Simulation summary

1. silicon (C2/m, No. 12), +1% uniaxial strain along [100]: SCC-DFTB (tight binding) volume 21.3 Å³ per atom; vs experiment: unstrained Si (Fd-3m): volume 20.02 Å³/atom (298 K, diffraction)